Computed values

At the DFT-HSE06 level, Ca4TiN4 (P-1) shows a computed least direct gap of 2.63 eV, a density of 3.12 g/cm³ and an energy above competing phases of -52 meV/atom.
At the DFT-HSE06 level, Cs₂MgAg₂P₂ (#12) shows a volume of 38.1 Å³ per atom.
At the r2SCAN+U level, Rb2AlCrF6 (Fm-3m) shows a computed least direct gap of 0.45 eV.
At the DFT-r2SCAN level, YPt₄Al₄ (#166) shows a formation energy of -1.09 eV per atom.
At the HSEsol level, BaMg₅Sb₄ (#160) shows a volume of 30.4 Å³ per atom.
At the DFT-r2SCAN level, ZrRh₃ (#194) shows a net magnetic moment of 0.00 μB per atom.
At the DFT-r2SCAN level, CaLuCuS₃ (#63) shows an electronic permittivity by r2SCAN of 6.45.
At the DFT-r2SCAN level, SrCe₄O₉ (#82) shows an electronic permittivity by r2SCAN of 5.87.
At the r2SCAN+rVV10 level, RbLaHf2O6 (Pmc21) shows a volume of 13.8 Å³ per atom.
At the DFT-r2SCAN level, K₂CrVF₆ (#225) shows a net magnetic moment of 0.10 μB per atom.
According to DFT-r2SCAN, KAu3Se2 (P-3m1) has a computed least direct gap of 1.91 eV.
Measurements on ThB6 (Pm-3m) find a density of 7.1 g/cm³ (CaB6 type, X-ray density) and a cohesive energy of 6.26 eV per atom (cubic, atomization energy from thermochemical data at 298 K). According to DFT-r2SCAN, ThB6 (Pm-3m) has a density of 7.11 g/cm³, an energy above competing phases of -31 meV/atom, a cohesive energy of 6.68 eV/atom and a states at Fermi level of 0.20 per eV per atom.
At the DFT-r2SCAN level, SrZnBiH (#156) shows a density of 6.69 g/cm³ and a cohesive energy of 2.60 eV/atom.
According to DFT-PBE, NaNb₂H₇ (#63) has a formation energy of -0.19 eV per atom.
According to r2SCAN+U, Tl₃CoO₆ (#36) has a density of 9.43 g/cm³, an energy above competing phases of 98 meV/atom and a states at Fermi level of 0.02 per eV per atom.
At the r2SCAN+rVV10 level, Cs7Fe3O8 (P1) shows a volume of 22.7 Å³ per atom.
At the r2SCAN+U+rVV10 level, Rb₂VCl₆ (#139) shows a density of 3.07 g/cm³ and an energy above competing phases of -52 meV/atom.
At the DFT-r2SCAN level, TlMn2Cl6 (Pc) shows a density of 3.83 g/cm³, an energy above competing phases of 48 meV/atom, a cohesive energy of 3.19 eV/atom and a states at Fermi level of 0.13 per eV per atom.
At the DFT-PBE level, Mn₂Hf₃Ta₂O₁₃ (#8) shows a volume of 13.9 Å³ per atom.
In the lab, ZrO2 (phase not stated) shows a band gap of 5.8 eV. According to DFT-HSE06, cotunnite-type zirconium oxide (#62) has a computed band gap of 4.41 eV.
At the r2SCAN+rVV10 level, Na₂Mn₂OSe₂ (#139) shows a density of 4.32 g/cm³, an energy above competing phases of -6 meV/atom and a cohesive energy of 3.89 eV/atom.
At the an estimate of Eu²⁺'s light (r2SCAN+U ΔSCF and a learned potential's force constants) level, Ba₃Si₄B₄O₁₇ (#1) shows an estimated Stokes shift of Eu²⁺ of 0.49 eV and an estimated width of Eu²⁺'s emission band at 300 K of 286 meV.
At the DFT-r2SCAN level, PbFe₃Te₃ (#11) shows a net magnetic moment of 0.00 μB per atom.
At the a learned potential, harmonic, on a structure that the potential relaxed and DFT didn't level, La₅S₈I₁₅ (#8) shows a lowest optical phonon at Γ (negative if imaginary) by a learned potential of 17 cm⁻¹, a highest phonon at Γ without the LO shift by a learned potential of 484 cm⁻¹, a lowest phonon among the waves that double the cell (negative if imaginary) by a learned potential of 5 cm⁻¹, a most imaginary phonon (negative, or 0 if there is none) by a learned potential of 0 cm⁻¹, a top of the phonon spectrum by a learned potential of 484 cm⁻¹ and a mean phonon frequency by a learned potential of 132 cm⁻¹.
According to DFT-PBE, CeTiGeH (#129) has a formation energy of -0.66 eV per atom.
According to DFT-r2SCAN, TaBeP (#62) has a net magnetic moment of 0.00 μB per atom.
At the HSEsol level, SrAg₂Se₂ (#139) shows a computed least direct gap of 1.38 eV, a density of 6.73 g/cm³ and an energy above competing phases of 78 meV/atom.
At the DFT-r2SCAN level, Mn3CoH5 (C2/c) shows a Bader charge of H of -0.51 e.
According to DFT-PBE, MgMn₂Pt₄Sn (#65) has a computed band gap of 0.00 eV.
Measurements on Na2PtH4 (I4/mmm) find a volume of 13.49 Å³/atom (diffraction). At the r2SCANh level, Na₂PtH₄ (#123) shows a volume of 12.6 Å³ per atom.
At the DFT-HSE06 level, cubic lead hafnate shows a net magnetic moment of 0.00 μB per atom.
According to DFT-r2SCAN, MnZnGe (#129) (remark: the magnetic order is undecided) has a net magnetic moment of 0.00 μB per atom.